Computed values

We ran PET-OMAD-S (machine-learned potential) on Cd4MgTe5 (R-3m) and found that its lowest optical phonon at the zone centre (negative if imaginary) is 31.53 cm⁻¹.
When Ir3Ga2Al (P4/mmm) is calculated with PET-OMAD-S (machine-learned potential), the formation energy is -0.57 eV per atom.
We ran HLE17 on B4PAsSb2 (Pmm2) (at 3 GPa) and found that its calculated band gap is 0.84 eV.
When Li6OTe2 (Fm-3m) is calculated with SevenNet-l3i5 (machine-learned potential) (remark: without LO-TO splitting), the highest zone-center phonon frequency is 510 cm⁻¹.
When Ga3Al2AsP4 (Imm2) is calculated with r2SCAN, the lowest optical phonon at the zone centre (negative if imaginary) is 75.41 cm⁻¹.
When Ag2SnPbBr6 (Cm) (-1% biaxial strain in the (001) plane) is calculated with r2SCAN, the calculated band gap is 2.79 eV.
When BiTeSe (C2/m) is calculated with MS-B86bl (remark: doubtful: the gap is so narrow that the bands may be inverted), the mean electron effective mass is 0.17 electron masses.
When CoCu2Sn2 (P-6m2) is calculated with RPA@r2SCAN, the formation energy is -0.06 eV per atom.
When Hf2SiGe (Amm2) is calculated with r2SCAN, the density is 10.89 g/cm³, the mean distance to the nearest neighbour is 2.598 Å, the lattice constant a is 3.771 Å, the lattice constant b is 3.736 Å, the lattice constant c is 9.905 Å and the mean distance from the Hf site to its 7 nearest neighbours is 2.779 Å.
When AgP3O6 (P2/m) is calculated with HSE06, the density is 3.373 g/cm³, the mean distance to the nearest neighbour is 1.726 Å, the lattice constant a is 4.709 Å, the lattice constant b is 4.804 Å, the lattice constant c is 6.528 Å and the mean distance from P to its 6 nearest neighbours is 2.085 Å.
When TiW (Pmm2) is calculated with r2SCAN, the electron-phonon coupling constant λ is 0.532 and the electrons' mean free path at 300 K is 2.495 nm.
We ran PBEsol on ZrTiNi (P4/nmm) and found that its formation energy is -0.28 eV per atom.
When Mg2SiO4 (P-3m1) (-1.2% uniaxial strain along [1-100]) is calculated with PBEsol, the volume is 10.4 Å³ per atom. In experiments on unstrained Mg2SiO4 (Pnma), the volume is 10.34 Å³/atom (diffraction).
When WCuAl2 (P4/mmm) is calculated with r2SCAN, the elastic constant C13 is 141.2 GPa, the elastic constant C33 is 241.8 GPa, the elastic constant C44 is 111.9 GPa, the Poisson's ratio (Hill average) is 0.309, the longitudinal speed of sound in a polycrystal is 5.551 km/s and the transverse speed of sound in a polycrystal is 2.919 km/s.
We ran r2SCAN on CaO2 (C2/c) and found that its density is 3.126 g/cm³, its mean distance to the nearest neighbour is 1.801 Å, its lattice constant a is 6.788 Å, its lattice constant b is 3.647 Å, its lattice constant c is 7.013 Å and its β of the conventional cell is 118.1 °. Experiment gives CaO2 (I4/mmm) a density of 3.23 g/cm³.
When rutile tin dioxide is calculated with r2SCAN+D3(BJ), the calculated band gap is 1.84 eV. Measurements on it find a band gap of 3.6 eV (tetragonal).
When ZrTa3Cr8 (P-4m2) is calculated with PBEsol, the elastic constant C33 is 345.1 GPa, the elastic constant C44 is 88.96 GPa, the Poisson's ratio (Hill average) is 0.347, the longitudinal speed of sound in a polycrystal is 5.786 km/s, the transverse speed of sound in a polycrystal is 2.800 km/s and the elastic Debye temperature is 391.5 K.
We ran PBEsol on Na3LiSe2 (P-4m2) and found that its static dielectric constant is 8.6.
We ran HISS on Ba2MgIn3 (Cm) (-0.75% biaxial strain in the (001) plane) and found that its volume is 32.6 Å³ per atom.
We ran PBEsol on cupric oxide (P4_2/mmc) (+3% biaxial strain in the (100) plane) and found that its volume is 11.0 Å³ per atom. Experimentally, unstrained CuO (C2/c) has a volume of 10.13 Å³/atom (diffraction).
We ran TM on In2SbTe (P4/mmm) and found that its volume is 27.9 Å³ per atom.
When Sr4CaCdO6 (C2/m) is calculated with OFR2, the energy of mixing from Sr2CdO3 and Sr2CaO3 in the P-3m1 structure is 0.866 meV/atom.
When MgGa2Se4 (I-42m) is calculated with r2SCAN, the density is 4.500 g/cm³, the mean distance to the nearest neighbour is 2.451 Å, the lattice constant a is 5.482 Å, the lattice constant c is 11.78 Å and the mean distance from the Ga site to its 4 nearest neighbours is 2.432 Å.
When CaMg2Al2Se6 (P1) is calculated with BLYP, the mean electron effective mass is 0.32 electron masses.
When Cu3Au-type Mn3Ge (-1% biaxial strain in the (001) plane) is calculated with r2SCAN, the calculated band gap is 0.00 eV. Experiment gives unstrained Mn3Ge (phase not stated) a band gap of 0 eV (a metal, no gap).
When Fe2NiPd (Cmmm) (on the lattice of Fe2PtPd) is calculated with MS0, the net magnetic moment is 1.80 μB per atom.
When Mg4BiPN6 (Cm) is calculated with PBEsol, the shear modulus (Hill average) is 61.96 GPa, the Young's modulus (Hill average) is 159.8 GPa, the Poisson's ratio (Hill average) is 0.289, the longitudinal speed of sound in a polycrystal is 6.736 km/s and the transverse speed of sound in a polycrystal is 3.667 km/s.
When AtI3 (Cmc2_1) is calculated with rev-vdW-DF2, the volume is 46.1 Å³ per atom.
We ran WC on Cd2MgBeS2Se2 (Pm) and found that its mean electron effective mass is 0.17 electron masses.
We ran OFR2 on In2Al2AsSb3 (R3m) and found that its calculated band gap is 0.00 eV.
When GaAlBiSb (Cc) (+3% shear strain between [001] and [010]) is calculated with HSE06, the calculated band gap is 0.33 eV.
When Ba6HfO8 (Fm-3m) (at 1 GPa) is calculated with PET-MAD-S 1.6 (machine-learned potential), the volume is 20.4 Å³ per atom.